Q: What does MACE-MPA-0 (machine-learned potential) give for Cr1 N2 Zr1 [P4/mmm]?
A: The lowest optical-branch frequency at the BZ center (negative for an imaginary mode) is 128.6 1/cm.

Task: estimate the GGA-PBEsol result for ordered Sc0.5Ga0.5BN2 [P-42m].
Answer: length of lattice vector a 3.999 Å, cell length c 4.457 Å, density 4.481 g/cm3, mean nearest-neighbour (NN) spacing 1.729 Å, shortest bond length from N to its first coordination sphere 1.646 Å and distance from nitrogen to the furthest atom in its first coordination sphere 1.646 Å

Q: What does SevenNet-0 (machine-learned potential) give for Hf2 V1 [P-3m1] (+2% biaxial strain in the (0001) plane) (remark: doubtful: it relaxed to a cell whose proportions differ from the given one's by over 8%)?
A: The cell volume per atom is 19.8 Å3/atom.

Task: estimate the r²SCAN result for Hg3 Li1 [P6_3/mmc] (on the lattice of Hg3Ga).
Answer: DOS within ~0.2 eV of EF 0.287 states/eV per atom

Task: estimate the SevenNet-l3i5 (machine-learned potential) result for ordered W0.5Mo0.5O3 [I4/mmm] (+0.75% biaxial strain in the (100) plane).
Answer: E_strain 1.852 meV/atom and average in-plane stress (σxx + σyy)/2 (tensile > 0) 2.743 GPa

Q: What does r²SCAN give for ordered HgS0.6Se0.4 [I-4m2]?
A: The cell volume per atom is 27.4 Å3/atom.

As measured, O2 Si1 (amorphous) has an electron mass of 0.5 m_e (film, tunnelling effective mass, thermally grown thin oxide, Fowler-Nordheim tunnelling).
Task: estimate the GLLB-SC result for O2 Si1 [P6_422] (+3% uniaxial strain along [1-100]).
Answer: average electron effective mass 0.57 mₑ

Q: What does r²SCAN give for Al1 As1 Ga1 N1 [P1] (Cm order with 67% unlike pairs)?
A: The calculated band-gap energy is 0.00 eV.

Task: estimate the WC result for HfZn [Pm-3m].
Answer: cell volume per atom 17.3 Å3/atom

Q: What does PET-OMAD-S (machine-learned potential) give for Al1 Ga1 N3 Y1 [P3m1] (remark: without LO-TO splitting)?
A: The ω_max(Γ) is 658 1/cm.

Q: What does PET-MAD-S 1.6 (machine-learned potential) give for N2 Re1 Zn1 [P6_3/mmc] (remark: doubtful: it relaxed to a cell whose proportions differ from the given one's by over 8%; without LO-TO splitting)?
A: The ω_max(Γ) is 660 1/cm.

Task: estimate the SCAN result for Mo1 Ru1 V2 [Fm-3m] (at 1.5 GPa).
Answer: cell volume per atom 13.6 Å3/atom

Q: What does GGA-PBE give for Zr2Ta3N5 [R-3m]?
A: The density is 11.69 g/cm3, the mean nearest-neighbour (NN) spacing is 2.223 Å, the length of lattice vector a is 3.178 Å, the cell length c is 38.75 Å and the avg. NN distance at the Ta site (6 neighbors) is 2.214 Å.

Experiment gives Fe5Si3 (P63/mcm) an ordered moment of 1.05 μB (D8_8 (Mn5Si3 type), for Fe, 0 K, 4d site).
Q: What does DFT-LDA give for Fe5Si3 [P63/mcm]?
A: The DOS within ~0.4 eV of EF is 0.998 states/eV per atom, the electron spin polarization in an energy window around EF is -30.51 % and the highest spin moment of any atom is 1.611 μ_B.

Task: estimate the GGA-PBE result for Hf1 Mo1 O5 [Pm] (+3% biaxial strain in the (001) plane).
Answer: length of lattice vector a 4.095 Å, unit-cell edge length b 3.907 Å, cell length c 6.525 Å, density 5.739 g/cm3, mean nearest-neighbour (NN) spacing 1.899 Å and shortest bond length from Hf to its first coordination sphere 1.995 Å

In the lab, O2 Ti1 (phase not stated) shows a shear modulus of 113 GPa (polycrystal, 298 K). In the lab, O2 Ti1 (rutile, P42/mnm) shows a Young's modulus of 282 GPa (polycrystal, 298 K).
Task: estimate the PET-MAD-S 1.6 (machine-learned potential) result for O2 Ti1 [Fd-3m].
Answer: isotropic shear modulus μ (Hill approximation) 15.06 GPa and modulus of elasticity (Hill average) 42.78 GPa

Q: What does PW91 give for Al8 C3 Sn3 [C2/m] (remark: doubtful: the k-mesh, or the interpolation on it, may be too coarse)?
A: The DOS within ~0.4 eV of EF is 0.252 states/eV per atom.

Q: What does PW91 give for Zr3TiO8 [Amm2]?
A: The calculated band-gap energy is 2.79 eV.

Task: estimate the HSE06@PBE result for Cd3 Se2 Te1 [Cmc2_1] (-2.4% uniaxial strain along [100]).
Answer: calculated band-gap energy 1.38 eV

Task: estimate the GGA-PBEsol result for YN [Fm-3m] (on the lattice of ScN).
Answer: calculated band-gap energy 0.00 eV

Task: estimate the B3LYP result for ordered Ba0.5Sr0.5Zr0.5Ti0.5O3 [F-43m] (+2% biaxial strain in the (001) plane, other dimensions held).
Answer: calculated band-gap energy 4.06 eV

Q: What does GGA-PBE give for ordered Sc0.6Ga0.4N [R-3m]?
A: The calculated Eg (direct) is 1.626 eV.

Q: What does DFT-LDA give for Pt1 S4 Ta1 [P2/m] (remark: doubtful: it includes the strain energy of another functional's geometry)?
A: The ΔEf is -0.72 eV per atom.

Q: What does PET-MAD-S 1.6 (machine-learned potential) give for a two-dimensional structure of O4 Pb1 Sn3 (-1.6% uniaxial strain in its plane, at right angles to a shortest lattice vector)?
A: The lowest optical-branch frequency at the BZ center (negative for an imaginary mode) is 60.20 1/cm.

Q: What does SevenNet-0 (machine-learned potential) give for Al1 In1 O3 [R3] (remark: without LO-TO splitting)?
A: The ω_max(Γ) is 648 1/cm.

Q: What does GGA-PBEsol give for Si1 Te1 Zr1 [P4/nmm]?
A: The elastic constant C44 is 66.83 GPa, the ν (Hill average) is 0.201, the longitudinal wave speed cL in a polycrystal is 4.745 km s⁻¹, the polycrystalline transverse sound velocity is 2.903 km s⁻¹ and the Debye temperature from elastic wave velocities is 347.0 K.

Task: estimate the SevenNet-l3i5 (machine-learned potential) result for wurtzite-derived MgGeN2 (+0.75% uniaxial strain along [001]).
Answer: cell volume per atom 12.1 Å3/atom

Task: estimate the GW (G0W0 from PBE) result for ordered GaSe0.75S0.25 [P3m1].
Answer: calculated Eg (direct) 1.924 eV

Q: What does GGA-PBEsol give for ordered Sn0.25Ge0.5Si0.25O2 [Imm2]?
A: The density is 6.005 g/cm3, the mean nearest-neighbour (NN) spacing is 1.855 Å, the length of lattice vector a is 6.244 Å, the unit-cell edge length b is 6.362 Å and the cell length c is 11.70 Å.

Q: What does SevenNet-l3i5 (machine-learned potential) give for ordered Sn0.5Si0.5O2 [Pmma] (remark: without LO-TO splitting)?
A: The ω_max(Γ) is 1097 1/cm.

When NbN (P63/mmc) is measured, the volume is 10.55 Å³/atom (diffraction).
Task: estimate the GGA-PBE result for δ′-NbN [P63/mmc] (remark: doubtful).
Answer: cell volume per atom 10.6 Å3/atom

Q: What does PET-OMat-S (machine-learned potential) give for Co1 Cu3 [R-3m] (remark: without LO-TO splitting)?
A: The ω_max(Γ) is 262 1/cm.